Compound; Symmetry; Case; Theory; Remark; Result; observed
Cs2AgF5; P4/mmm; -; DFT (PBEsol); doubtful: the cells may be in different spin or electronic states, so their differences needn't come from the stated change; "theoretical width of the largest electronic gap close to EF 3.877 eV; theoretical energy gap between occupied and unoccupied states 0.000 eV"; -
Y2Se2Te; Immm; -; revM11; -; "theoretical width of the largest electronic gap close to EF 6.999 eV; theoretical energy gap between occupied and unoccupied states 6.999 eV"; -
monoclinic In2GeSiO7; Cm, #8; -; r2SCAN meta-GGA; -; "theoretical width of the largest electronic gap close to EF 3.188 eV; theoretical energy gap between occupied and unoccupied states 3.188 eV"; -
monoclinic VOF2; Cc, #9; substitutional chromium on the vanadium site (Cr(V)), 1 out of 8; r2SCAN meta-GGA; -; "theoretical width of the largest electronic gap close to EF 0.822 eV; theoretical energy gap between occupied and unoccupied states 0.000 eV"; -
orthorhombic Sb2S3; -; -; HSE06+D3(BJ); -; "theoretical width of the largest electronic gap close to EF 1.815 eV; theoretical energy gap between occupied and unoccupied states 1.815 eV"; band gap = 1.7 eV (orthorhombic stibnite, single crystal, optical absorption)
rhombohedral AlBiO3; -; substitutional erbium on the bismuth site (ErBi), 1 out of 8; r²SCANh; doubtful; theoretical width of the largest electronic gap close to EF 4.185 eV; -
Ba3Sb2O; Pbam; -; DFT (PBEsol); -; "theoretical width of the largest electronic gap close to EF 0.415 eV; theoretical energy gap between occupied and unoccupied states 0.415 eV"; -
MgScInS4; Imma; Se substituting for S (next to 1 In, 2 Mg and 1 Sc), 1 in 16; DFT (PBEsol); -; "theoretical width of the largest electronic gap close to EF 0.508 eV; theoretical energy gap between occupied and unoccupied states 0.508 eV"; -
tetragonal Ag2BeSiS4; I-4, #82; substitutional antimony on the silicon site (SbSi), 1 out of 5; optB86b-vdW; -; "theoretical width of the largest electronic gap close to EF 1.108 eV; theoretical energy gap between occupied and unoccupied states 0.000 eV"; -
In2Ga3P5; C2; neutral P interstitial, 30-atom cell; DFT (PBEsol); -; "theoretical width of the largest electronic gap close to EF 0.326 eV; theoretical energy gap between occupied and unoccupied states 0.000 eV"; "Ga0.6In0.4P (alloy, F-43m): band gap = 1.85 eV (approximate; 30-35 nm film made by In ion implantation of GaP(111) and annealing)"
monoclinic AlAcS3; C2/m, #12; substitutional tellurium on the sulfur site (TeS) (next to 2 Al), 1 out of 18; HSE06 hybrid DFT; -; "theoretical width of the largest electronic gap close to EF 2.591 eV; theoretical energy gap between occupied and unoccupied states 2.591 eV"; -
NaTl2AlF6; Fm-3m; neutral Tl-on-Al antisite, 40-atom cell; optB88-vdW; -; "theoretical width of the largest electronic gap close to EF 3.433 eV; theoretical energy gap between occupied and unoccupied states 3.433 eV"; -
monoclinic RuLi2Na2O4; C2/m, #12; -; r2SCAN meta-GGA; not the ground state; "theoretical width of the largest electronic gap close to EF 0.756 eV; theoretical energy gap between occupied and unoccupied states 0.756 eV"; -
heterogenite (HCoO2); R-3m, #166; neutral vacancy on the cobalt sublattice (VCo), 64-atom supercell; HSE06 hybrid DFT; doubtful: the cell's symmetry or starting geometry may have kept it from a lower structure; "theoretical width of the largest electronic gap close to EF 2.178 eV; theoretical energy gap between occupied and unoccupied states 0.730 eV; largest on-site spin moment 0.298 μ_B"; -
monoclinic Mn3Cr3O8; C2/m, #12; substitutional tantalum on the chromium site (TaCr) (site 1 of 2), 1 out of 6; HSE06 hybrid DFT; not the ground state; "theoretical width of the largest electronic gap close to EF 1.802 eV; theoretical energy gap between occupied and unoccupied states 1.802 eV; total spin moment ms of the cell 45 μ_B; largest on-site spin moment 4.359 μ_B"; -
hexagonal Ta4SrO11; P6322, #182; substitutional niobium on the tantalum site (NbTa) (site 2 of 2), 1 out of 8; HSE06 hybrid DFT; -; "theoretical width of the largest electronic gap close to EF 4.895 eV; theoretical energy gap between occupied and unoccupied states 4.895 eV"; -
monoclinic NaOH; P21/m, #11; neutral vacancy on the hydrogen sublattice (VH), 24-atom supercell; rSCAN; -; "theoretical width of the largest electronic gap close to EF 2.321 eV; theoretical energy gap between occupied and unoccupied states 1.311 eV"; -
LaTl2BiSe4; P2/m; Sb substituting for Bi, 1 in 4; SCAN0; -; "theoretical width of the largest electronic gap close to EF 1.634 eV; theoretical energy gap between occupied and unoccupied states 1.634 eV"; -
monoclinic Zn3CdMg4O8; Pm, #6; -; AK13; -; "theoretical width of the largest electronic gap close to EF 2.860 eV; theoretical energy gap between occupied and unoccupied states 2.860 eV"; -
rhombohedral SnNiO3; R3c, #161; -; HSE12s; -; "theoretical width of the largest electronic gap close to EF 3.548 eV; theoretical energy gap between occupied and unoccupied states 3.548 eV; largest on-site spin moment 1.763 μ_B"; -
HfSnSSe3; -; sheet; LAK; -; "theoretical width of the largest electronic gap close to EF 1.263 eV; theoretical energy gap between occupied and unoccupied states 1.263 eV"; -
rhombohedral RhBiF6; R-3, #148; substitutional antimony on the bismuth site (SbBi), 1 out of 4; HISS; -; "theoretical width of the largest electronic gap close to EF 4.356 eV; theoretical energy gap between occupied and unoccupied states 4.356 eV"; -
Ga2Al5P4As3; P1; -; r2SCAN meta-GGA; -; "theoretical width of the largest electronic gap close to EF 1.768 eV; theoretical energy gap between occupied and unoccupied states 1.768 eV"; -
monoclinic Zn4MgS3Te2; Cm, #8; neutral vacancy on the tellurium sublattice (VTe) (next to 1 Mg and 3 Zn), 30-atom supercell; GW (G0W0@r²SCAN); -; "theoretical width of the largest electronic gap close to EF 1.977 eV; theoretical energy gap between occupied and unoccupied states 1.977 eV"; -
orthorhombic ZnCaBaS3; Cmcm, #63; substitutional gallium on the zinc site (GaZn), 1 out of 6; HSE06 hybrid DFT; -; "theoretical width of the largest electronic gap close to EF 2.403 eV; theoretical energy gap between occupied and unoccupied states 0.000 eV"; -
orthorhombic InSc2YN4; Imma, #74; substitutional mercury on the indium site (HgIn), 1 out of 4; r²SCANh; doubtful: the moment doesn't fit the electron count, so bands are partly filled on this k-mesh; "theoretical width of the largest electronic gap close to EF 1.296 eV; theoretical energy gap between occupied and unoccupied states 0.000 eV; total spin moment ms of the cell 0.501 μ_B; largest on-site spin moment 0.059 μ_B"; -
trigonal Al4Ga4Se7S; P3m1, #156; neutral vacancy on the gallium sublattice (VGa) (site 4 of 4), 48-atom supercell; HSE06+D3(BJ); -; "theoretical width of the largest electronic gap close to EF 1.597 eV; theoretical energy gap between occupied and unoccupied states 0.000 eV"; -
zinc-blende MgSe; -; -; DFT (PBEsol); -; "theoretical width of the largest electronic gap close to EF 2.519 eV; theoretical energy gap between occupied and unoccupied states 2.519 eV"; band gap = 4.05 eV (zinc blende, 300 K)
tetragonal ordered In0.2Ga0.8Sb; I-4, #82; substitutional silicon on the gallium site (SiGa), 1 out of 12; HSE06 hybrid DFT; -; "theoretical width of the largest electronic gap close to EF 0.434 eV; theoretical energy gap between occupied and unoccupied states 0.000 eV"; -
trigonal InBaLiCl6; P312, #149; substitutional selenium on the chlorine site (SeCl), 16.7% Se doping; DFT (PBEsol); -; "theoretical width of the largest electronic gap close to EF 1.391 eV; theoretical energy gap between occupied and unoccupied states 0.652 eV"; -
SrLaCuSe3; P-1; neutral Cu-on-Se antisite (3-fold site), 36-atom cell; HSE06 hybrid DFT; -; "theoretical width of the largest electronic gap close to EF 1.633 eV; theoretical energy gap between occupied and unoccupied states 0.000 eV"; -
Ga2Mg2S2Se3; -; ultrathin sheet; HISS; -; "theoretical width of the largest electronic gap close to EF 2.138 eV; theoretical energy gap between occupied and unoccupied states 2.138 eV"; -